Computed values

monoclinic AgCNS | DFT-PBEsol | static dielectric constant: 13.1
GaAl2N3 (space group Cc) | DFT-r2SCAN | static dielectric constant: 8.6
YNbO4 (yttrium niobate) (space group I4_1/amd) | DFT-PBEsol | static dielectric constant: 13.0
Ga2Mg3O6 (space group R3m) | DFT-PBEsol | static dielectric constant: 11.5
Zn3SSeTe (space group Cm), under +1.12% shear between [001] and [010] | DFT-PBEsol (remark: doubtful) | static dielectric constant: 10.6
Cd2Mg2STe3 (space group Cm), (001)-plane biaxial strain: -3.6%, cell clamped out of plane | DFT-r2SCAN | static dielectric constant: 8.2
NaYIn2Cl6 (space group R3) | DFT-PBEsol | static dielectric constant: 14.9
Bi2Se3 (space group P21/m), -4.5% biaxial strain in the (100) plane | DFT-r2SCAN | static dielectric constant: 42.5; vs experimental value: unstrained Bi2Se3 (Sb2Te3 type): static permittivity = 100 (single crystal, in the basal plane, 298 K, from two-oscillator fit, far-infrared reflectivity)
CdRb2F2Cl2 (space group I4/mmm), under an applied pressure of 6 GPa | DFT-r2SCAN | static dielectric constant: 5.2
GaInB2N4 (space group I-42m) | DFT-PBEsol | static dielectric constant: 13.6
AgKF6 (space group R-3m), under an applied pressure of 4.5 GPa | DFT-r2SCAN | static dielectric constant: 4.7
In4CdMgO8 (space group F-43m) | DFT-PBEsol | static dielectric constant: 10.4
Au3AlRh2S6 (space group C2/m) | DFT-PBEsol | static dielectric constant: 13.1
YCsS2 (space group R-3m) | DFT-PBEsol | static dielectric constant: 12.8
Al3GaIn2P6 (space group C222) | DFT-PBEsol | static dielectric constant: 11.9
Ca3Al3Si2NbO14 (space group P321) | DFT-PBEsol | static dielectric constant: 18.4; vs experimental value: static permittivity = 17.7 (single crystal, along c, resonance method)
KCsH2O2 (space group P1) | DFT-r2SCAN | static dielectric constant: 8.4
ScYF6 (space group Fm-3m) | DFT-PBEsol | static dielectric constant: 7.0
Al3CuAs2Te2 (space group P-4m2) | r²SCAN+D3(BJ)-ATM (remark: doubtful) | static dielectric constant: 10.2
ZnHgMg2Te2S2 (space group Fmm2) | DFT-PBEsol (remark: doubtful) | static dielectric constant: 12.1
Bi2SrO6 (space group P-31m), under an applied pressure of 3 GPa | DFT-r2SCAN | static dielectric constant: 10.6
wurtzite gallium nitride, +2% equibiaxial strain in (10-10) | DFT-r2SCAN | static dielectric constant: 10.4; vs experimental value: unstrained GaN (hexagonal, P63mc): static permittivity = 9 (298 K)
BAl2N3 (space group Cc), -1% biaxial strain in the (100) plane | DFT-PBEsol | static dielectric constant: 9.2
Zn4MgSSe4 (space group R3m) | DFT-PBEsol | static dielectric constant: 9.6
GaAg2BTe4 (space group I-4) | DFT-PBEsol (remark: doubtful) | static dielectric constant: 14.0
BiScSr2O6 (space group R-3) | DFT-r2SCAN | static dielectric constant: 33.5
AlKSiO4 (space group I-4), +3.6% equibiaxial strain in (110) | r²SCAN+D4 | static dielectric constant: 6.0
K2NaNbO8 (space group I-42m) | DFT-r2SCAN | static dielectric constant: 14.9
HfTiSn2C4 (space group P3m1) | DFT-PBEsol (remark: doubtful) | static dielectric constant: 18.7
Al5C3N (space group P6_3mc), (10-10)-plane biaxial strain: +3%, cell clamped out of plane | DFT-PBEsol | static dielectric constant: 17.0
AlVO4 (aluminum vanadate) (space group P2/c) | DFT-PBEsol | static dielectric constant: 33.3
NaK3Cl4 (space group Cmmm) | r²SCAN+D4 | static dielectric constant: 5.5